HISS run on TaGeSi (space group I4mm) finished: cell volume per atom = 15.1 Å3/atom
r2SCAN run on ZrPd2O6 (space group P-31m), +1% uniaxial strain along [1-100] finished: cell volume per atom = 11.3 Å3/atom
PBEsol+D3(BJ) run on AlAsGeSe (space group P3m1) (remark: without LO-TO splitting) finished: highest-frequency Γ mode without LO–TO splitting = 418 cm⁻¹
PBEsol run on Ce2N2S (space group P-3m1) finished: CBM effective mass = 3.19 m_e
HSE06 run on Cu2Ga2O5 (space group R3m) finished: net spin moment = 0.22 μB per atom
r2SCAN run on VPtGe (space group P21/m), (100)-plane biaxial strain: +3% finished: lattice parameter along the a axis = 3.874 Å, b-axis lattice constant = 3.523 Å, unit cell dimension c = 6.639 Å, crystallographic density Dx = 11.88 g cm⁻³, mean distance to the closest neighbouring atom = 2.588 Å, distance from vanadium to the closest atom in its first coordination shell = 2.611 Å
r2SCAN run on Mg5TiSn2 (space group C222) (remark: without LO-TO splitting) finished: highest-frequency Γ mode without LO–TO splitting = 268 cm⁻¹
PBEsol run on CuPt-type PdAg finished: bulk resistivity at room temperature = 2.7 μΩ cm
r2SCAN run on ordered MgAl0.5Ga1.5O4 (space group R-3m) finished: B0 = 190 GPa
r2SCAN run on ordered MgAl0.25Ga0.75AsO (space group P1) finished: crystallographic density Dx = 4.307 g cm⁻³, mean distance to the closest neighbouring atom = 2.085 Å, lattice parameter along the a axis = 6.002 Å, b-axis lattice constant = 6.248 Å, unit cell dimension c = 7.167 Å, mean nearest-neighbour distance of Ga = 1.975 Å
PBEsol run on Cs2NaIrO6 (space group Fm-3m) finished: enthalpy of formation = -1.10 eV atom⁻¹
r2SCAN run on Hg4Zn3Se2Te5 (space group R3m), +0.8% biaxial strain in the (11-20) plane finished: lattice parameter along the a axis = 4.440 Å, unit cell dimension c = 76.88 Å, crystallographic density Dx = 6.865 g cm⁻³, mean distance to the closest neighbouring atom = 2.664 Å, distance from tellurium to the closest atom in its first coordination shell = 2.648 Å, longest Te bond length in the first coordination shell = 2.842 Å
revTPSS run on Mg2Zr2Al (space group I4/mmm) finished: near-Fermi-level density of states (DOS, window half-width ≈ 0.2 eV) = 0.622 states/eV per atom
r2SCAN run on Ca2Mn4PbGe3 (space group Amm2), lattice fixed to that of Ba2Mn4PbGe3 (remark: doubtful: it relaxed to a cell whose proportions differ from the given one's by over 8%; without LO-TO splitting) finished: highest-frequency Γ mode without LO–TO splitting = 189 cm⁻¹
HSE06 run on ordered In0.5GaAl0.5NP (space group Pm) finished: cell volume per atom = 16.4 Å3/atom
LDA run on AgCd2AlSe4 (space group I-42m) finished: cell volume per atom = 25.3 Å3/atom
PBEsol run on Bi2OSe2 (space group Cmc21) finished: hole effective mass (harmonic mean over directions) = 0.623 m_e, VRH shear modulus G = 21.33 GPa, aggregate Young's modulus Y (VRH) = 55.35 GPa, ν_VRH = 0.297, polycrystalline longitudinal elastic wave velocity vl = 3.001 km/s, polycrystalline shear wave velocity = 1.612 km/s
r2SCAN+D4 run on CsAlS2 (space group C2/c) finished: cell volume per atom = 30.6 Å3/atom
HSE06 run on 2H-WSe2, (0001) plane strained biaxially by +4.5%, remaining dimensions unchanged finished: calculated bandgap energy = 0.91 eV; vs experimental value: unstrained WSe2 (P63/mmc): band gap = 1.25 eV (an indirect gap, at an unstated temperature)
PET-OMat-S (machine-learned potential) run on Ge7C9 (space group P3m1) finished: B0 = 161 GPa
LDA run on HfB (space group Cmcm), lattice fixed to that of NbB finished: calculated bandgap energy = 0.00 eV; vs experimental value: unstrained HfB (phase not stated): band gap = 0 eV (a metal, no gap)
r2SCAN run on Ba2P (space group Pnnm) (remark: without LO-TO splitting) finished: highest-frequency Γ mode without LO–TO splitting = 190 cm⁻¹
r2SCAN run on Nb4N4SO3 (space group P1) finished: enthalpy of formation = -1.62 eV atom⁻¹
LDA run on LaRuSi (space group P4/nmm) finished: near-Fermi-level density of states (DOS, window half-width ≈ 0.2 eV) = 0.729 states/eV per atom
r2SCAN run on TaNi3 (space group Fmmm) finished: near-Fermi-level density of states (DOS, window half-width ≈ 0.4 eV) = 0.416 states/eV per atom, VRH shear modulus G = 103.7 GPa, aggregate Young's modulus Y (VRH) = 272.1 GPa, ν_VRH = 0.312, polycrystalline longitudinal elastic wave velocity vl = 5.553 km/s, polycrystalline shear wave velocity = 2.901 km/s
r2SCAN+D3(BJ)-ATM run on BaSr3SSe3 (space group Pmmm) finished: ε∞ (isotropic average) = 4.651, orientationally averaged refractive index in the long-wavelength limit = 2.156
r2SCAN run on ordered Ta0.5Nb0.5AsO5 (space group Amm2), lattice fixed to that of TaNbV2O10 finished: static εr = 17.6
HSE06 run on Tl2PdCl3Br (space group Amm2) finished: calculated bandgap energy = 2.26 eV
optPBE-vdW run on SiTeS (space group Ima2) finished: cell volume per atom = 32.0 Å3/atom
PBEsol run on Ti5Ir (space group Cmmm) finished: near-Fermi-level density of states (DOS, window half-width ≈ 0.2 eV) = 1.357 states/eV per atom, VRH shear modulus G = 53.76 GPa, aggregate Young's modulus Y (VRH) = 143.7 GPa, ν_VRH = 0.337, polycrystalline longitudinal elastic wave velocity vl = 5.359 km/s, polycrystalline shear wave velocity = 2.658 km/s
AM05 run on Pt2Au (space group Immm) finished: calculated bandgap energy = 0.00 eV
PBEsol run on Sn3Pb3C4Ge2 (space group Cm) finished: enthalpy of formation = 0.91 eV atom⁻¹